Simulation summary

Task: estimate the HSE06 hybrid DFT result for ZrNi2In5(100) surface (No. 139) (10.8 Å thick film).
Answer: theoretical band gap 0.00 eV

Task: estimate the PBEsol+D3 result for SnTe3(100) surface (No. 129) (8.8 Å thick film) (remark: doubtful).
Answer: density of states within about 0.2 eV of the Fermi level 0.466 states/eV per atom

Task: estimate the rev-vdW-DF2 result for Sr2Ag (No. 12).
Answer: density of states within about 0.2 eV of the Fermi level 0.699 states/eV per atom

Q: What does DFT (PBEsol) give for Mg4Pd6BiSb (No. 12)?
A: The density of states within about 0.4 eV of the Fermi level is 0.340 states/eV per atom and the energy of mixing from Mg2Pd3Sb and Mg2Pd3Bi in the P-3m1 structure is -1.513 meV/atom.

Q: What does DFT-LDA give for the (010) surface of Mg2Pt3Al (Cmmm) (12.3 Å film)?
A: The work function is 4.58 eV.

Q: What does SevenNet-0 (machine-learned potential) give for a Cl_{S} center in Ti4C2SSe (No. 187) (1 out of 4)?
A: The substitution energy is 0.50 eV.

Task: estimate the HSE06 hybrid DFT result for La3Y2Au3(010) surface (No. 71) (8.0 Å thick film).
Answer: theoretical band gap 0.00 eV

Q: What does r2SCAN meta-GGA give for a neutral Al-on-Ni antisite in LaNi2Al3 (P6/mmm) (54-atom cell, from the pure elements)?
A: The formation energy is 0.31 eV.

Q: What does HSE06 hybrid DFT give for a neutral Cd interstitial in Cd2HgTe3 (C2) (24-atom cell)?
A: The theoretical widest gap near the Fermi level is 0.232 eV and the theoretical gap between filled and empty levels is 0.232 eV.

Task: estimate the r2SCAN meta-GGA result for Sr3In4Ge2(110) surface (No. 12) (4.3 Å thick film).
Answer: work function 3.00 eV

Task: estimate the HSE06 hybrid DFT result for a neutral Cu interstitial in TaWSe3Te (Imm2) (24-atom cell).
Answer: density of states within about 0.4 eV of the Fermi level 0.187 states/eV per atom

Q: What does HSE03 give for a Zr_{Hf} center in Ca3Hf2TaN6 (No. 12) (1 out of 6)?
A: The density of states within about 0.4 eV of the Fermi level is 0.142 states/eV per atom.

Q: What does DFT (PBEsol) give for a neutral N-on-C antisite in Zr3TaC2N2 (R-3m) (32-atom cell)?
A: The density of states within about 0.4 eV of the Fermi level is 0.298 states/eV per atom.

Q: What does HSE06 hybrid DFT give for a N_{i} (q = 0) center in NpH3 (neptunium trihydride) (No. 164) (48-site supercell)?
A: The density of states within about 0.4 eV of the Fermi level is 0.191 states/eV per atom, the spin polarisation near the Fermi level is 20.62 %, the net spin moment of the cell is 0.796 μB and the largest spin moment on one atom is 2.981 μB.

Task: estimate the HISS result for VW8(100) surface (No. 139) (4.7 Å thick film).
Answer: theoretical band gap 0.00 eV

Task: estimate the DFT (PBEsol) result for KTaN2(110) surface (No. 122) (4.1 Å thick film).
Answer: theoretical band gap 0.93 eV
As measured, bulk KTaN2 (Pbca) has a band gap of 2.5 eV (powder, diffuse reflectance).